DFT-HSE06 gives Sr5Ge2N6 (C2/c) a computed minimum vertical gap between the valence and conduction bands of 2.62 eV and a computed E_g^SOC of 2.51 eV.
DFT-HSE06 gives rhombohedral tricalcium silicate a computed minimum vertical gap between the valence and conduction bands of 4.82 eV.
Measurements on Mg0.25Zn0.75Te (alloy, F-43m) find a band gap of 2.4 eV (UV-vis-NIR transmittance). DFT-HSE06 gives ordered Mg0.25Zn0.75Te (I-42m) a computed minimum vertical gap between the valence and conduction bands of 2.45 eV.
DFT-HSE06 gives SrZrGe2O7 (P21/c) a computed minimum vertical gap between the valence and conduction bands of 5.78 eV, a computed E_g^SOC of 5.78 eV, a theoretical density of 4.60 g/cm³ and an E_hull (compound itself excluded from the hull) of -1 meV/atom.
DFT-HSE06 predicts that KFeAs2O7 (P-1) has a computed minimum vertical gap between the valence and conduction bands of 4.22 eV.
In experiments on ErPdSb (F-43m), the band gap is 0.28 eV (polycrystal, Arrhenius slope of high-temperature resistivity). DFT-HSE06 gives MgAgAs-type ErPdSb (remark: 4f levels left out) a computed minimum vertical gap between the valence and conduction bands of 1.28 eV and a computed E_g^SOC of 0.36 eV.
DFT-HSE06 gives rubidium calcium bromide (Pnma) a computed minimum vertical gap between the valence and conduction bands of 5.65 eV.
Experiment gives BaBi2O6 (P-31m) an optical gap of 2.6 eV (diffuse reflectance). DFT-HSE06 predicts that BaBi2O6 (P-31m) has a computed minimum vertical gap between the valence and conduction bands of 2.99 eV, a theoretical density of 6.94 g/cm³ and an E_hull (compound itself excluded from the hull) of -11 meV/atom.
DFT-HSE06 predicts that Sr3Si2As4 (C2/c) has a computed minimum vertical gap between the valence and conduction bands of 1.56 eV, a computed E_g^SOC of 1.54 eV, a theoretical density of 4.21 g/cm³ and an E_hull (compound itself excluded from the hull) of -50 meV/atom.
DFT-HSE06 gives Tl2HgSiSe4 (I-42m) a computed minimum vertical gap between the valence and conduction bands of 1.43 eV and a computed E_g^SOC of 1.21 eV.
DFT-HSE06 gives Cu2CdSiTeS3 (Cm) a computed minimum vertical gap between the valence and conduction bands of 1.80 eV and a computed E_g^SOC of 1.70 eV.
DFT-HSE06 gives Ba4OF6 (P42/nmc) a computed minimum vertical gap between the valence and conduction bands of 5.07 eV.
DFT-HSE06 gives CuCrHfSe4 (Imma) a computed minimum vertical gap between the valence and conduction bands of 0.73 eV.
DFT-HSE06 gives BaAg2O2 (I41/amd) a computed minimum vertical gap between the valence and conduction bands of 3.06 eV.
DFT-HSE06 predicts that CaSiTeO6 (P312) has a computed minimum vertical gap between the valence and conduction bands of 5.91 eV, a theoretical density of 4.55 g/cm³ and an E_hull (compound itself excluded from the hull) of 14 meV/atom.
DFT-HSE06 gives Rb2ZrTe3 (P21/c) a computed minimum vertical gap between the valence and conduction bands of 0.84 eV and a computed E_g^SOC of 0.71 eV.
DFT-HSE06 predicts that monoclinic LuAM has a computed minimum vertical gap between the valence and conduction bands of 5.76 eV, a theoretical density of 7.64 g/cm³ and an E_hull (compound itself excluded from the hull) of 30 meV/atom.
DFT-HSE06 predicts that Mn2VO5 (C2/c) has a computed minimum vertical gap between the valence and conduction bands of 2.72 eV, a theoretical density of 4.10 g/cm³ and an E_hull (compound itself excluded from the hull) of 29 meV/atom.
DFT-HSE06 gives SbS2 (C2/m) a computed minimum vertical gap between the valence and conduction bands of 2.09 eV and a computed E_g^SOC of 1.69 eV.
DFT-HSE06 gives PbZrO4 (P2/c) a computed minimum vertical gap between the valence and conduction bands of 3.45 eV.
Experimentally, Th3As4 (I-43d) has a band gap of 0.43 eV (experimental value quoted from the Gmelin handbook). DFT-HSE06 predicts that Th3As4 (I-43d) has a computed minimum vertical gap between the valence and conduction bands of 0.74 eV.
DFT-r2SCAN predicts that As2TeSe2 (C2/m) has a computed minimum vertical gap between the valence and conduction bands of 0.98 eV.
DFT-HSE06 predicts that Y2ZrO5 (Pnma) has a computed minimum vertical gap between the valence and conduction bands of 4.61 eV and a computed E_g^SOC of 4.61 eV.
HSE06+D3 predicts that HgZn2Te3 (Cc) has a computed minimum vertical gap between the valence and conduction bands of 1.56 eV, a computed E_g^SOC of 1.25 eV, a theoretical density of 6.74 g/cm³ and an E_hull (compound itself excluded from the hull) of 3 meV/atom.